Calculated properties

Within LDA, I at the Se position (site 4 of 7) in NbW3Se7Te [P3m1] (1 in 21) (remark: doubtful: it includes the strain energy of another functional's geometry) is found to have a ΔE_sub of -0.21 eV.

SnGe3Si [P1] was studied in r2SCAN, where its electronic density of states near the Fermi level (within about 0.4 eV) equals 0.042 states/eV per atom.

Hg at the In position (site 5 of 5) in In5Ga3TeSe7 [P3m1] (1 in 15) was studied in r2SCAN+D3(BJ), where its unit-cell edge length a equals 3.944 Å, its length of lattice vector c equals 33.46 Å, its doped-site bond distance d_avg, averaged over the 4 nearest neighbours equals 2.687 Å and its ΔV/V (per-atom volumes) equals -0.804 %.

the NbNi2 (10-10) surface [P6_3/mmc] (12.3 Å film) was studied in HSE03, where its theoretical VBM–CBM gap equals 0.00 eV.

Within PBEsol, Mg2Er [P6_3/mmc] is found to have a volume per atom of 26.1 Å^3/atom. When Mg2Er (P63/mmc) is measured, the volume is 25.20 Å³/atom (diffraction).

Within HSEsol, a sheet of Mo2Se3Te is found to have a theoretical largest Eg near the Fermi energy of 1.793 eV and a theoretical electronic gap between occupied and empty levels of 1.793 eV.

Within PBEsol, neutral N at an interstitial site in ZnGa3Al12 [P4/mmm] (32-atom cell) is found to have an electronic density of states near the Fermi level (within about 0.4 eV) of 0.378 states/eV per atom.

Within r2SCAN+rVV10, a neutral vacant Al site (4-fold site) in LaAl4 [I4/mmm] (25-atom cell) is found to have an electronic density of states near the Fermi level (within about 0.4 eV) of 0.437 states/eV per atom.